Calculated properties

formula, symmetry, theory, result, lab value
SrH₄P₂O₆, "P1̄, #2", GW (G0W0@r²SCAN), calculated VBM–CBM gap 10.3 eV, -
ScMg₆Ag, "P4/mmm, #123", r²SCAN, G 28.5 GPa; tensile modulus 71.3 GPa; Poisson's coefficient ν 0.25; D_calc 2.92 g cm⁻³; bulk modulus B 47.7 GPa; Ranganathan–Ostoja-Starzewski anisotropy index 2.4, -
RaBi₂F₁₂, "P1, #1", r²SCAN, electronic band gap at the r2SCAN level without SOC 3.23 eV, -
V3PdPt4, Pmmm, r²SCAN, bulk resistivity times mean free path along the axis where the product is largest 21.4 ×10⁻¹⁶ Ω m², -
Ca₃Cd₂O₅, "C2/m, #12", r²SCAN, mean atomic volume 13 Å³ per atom, -
CsRbFe₂I₈, "C2/m, #12", r²SCAN+U+rVV10, Cs 5p orbital occupancy per atom 6.0; centre of gravity of the occupied Cs 5p states with respect to the top of the valence band -7.29 eV; Rb 4p orbital occupancy per atom 6.0; centre of gravity of the occupied Rb 4p states with respect to the top of the valence band -10.38 eV; Fe 3d orbital occupancy per atom 6.1; centre of gravity of the occupied Fe 3d states with respect to the top of the valence band -5.44 eV, -
Li₃BaFeN₃, "R3̄, #148", r²SCAN, energy offset ΔE to the next same-spin valence band 0.01 eV, -
TiZn3, Pmmn, r²SCAN, mean atomic volume 15 Å³ per atom, TiZn3 (Pm-3m): volume 15.20 Å³/atom (diffraction)
Pd₇ZnSb₂As₂, "I4/mmm, #139", r²SCAN, real part ε_1 of the complex permittivity for 633 nm light -13; imaginary part of the relative permittivity at 633 nm 21, -
Y₂Fe₃Si, "P6₃/mmc, #194", r²SCAN, net spin moment 0.0 μB/atom, -
Ag₉Zn₂Al, "P4/mmm, #123", r²SCAN, Drude plasma energy ħΩ_p 7.79 eV; rms band velocity at the Fermi level 11.8 ×10⁵ m/s; ρ_0λ product 9.86 ×10⁻¹⁶ Ω m²; lowest Drude plasma frequency 7.56 eV; plasma frequency along the direction where it is highest 7.91 eV; resistivity–mean free path product along the best axis 9.46 ×10⁻¹⁶ Ω m², -
Rb₂LiNp₃O₁₂, "R3̄m, #166", HSE06, calculated VBM–CBM gap 2.8 eV, -
Cu2CdSiSe2S2, Fmm2, r²SCAN, Cu 3d orbital occupancy per atom 9.8; centre of gravity of the occupied Cu 3d states with respect to the top of the valence band -1.68 eV; Cd 4d orbital occupancy per atom 10; centre of gravity of the occupied Cd 4d states with respect to the top of the valence band -8.99 eV; Si 3p orbital occupancy per atom 2.2; Se 4p orbital occupancy per atom 4.8, -
Zr2RhAl3, R-3m, r²SCAN, average Bader volume per Zr atom 16.1 Å^3; average Bader volume per Rh atom 28.4 Å^3; average Bader volume per Al atom 13.9 Å^3, -
Li₂B₁₀H₁₀, "P6₄22, #181", r²SCAN shifted to the HSE06 gap, zero-frequency electronic refractive index 1.79; clamped-ion dielectric permittivity ε(∞) 3.20; 589 nm refractive index 1.82; zero-frequency electronic birefringence Δn(0) 0.030; birefringence Δn at 589 nm 0.036; Abbe number V_d 35, -
Ba5NbN5, Pbcm, r²SCAN, mean atomic volume 22 Å³ per atom, -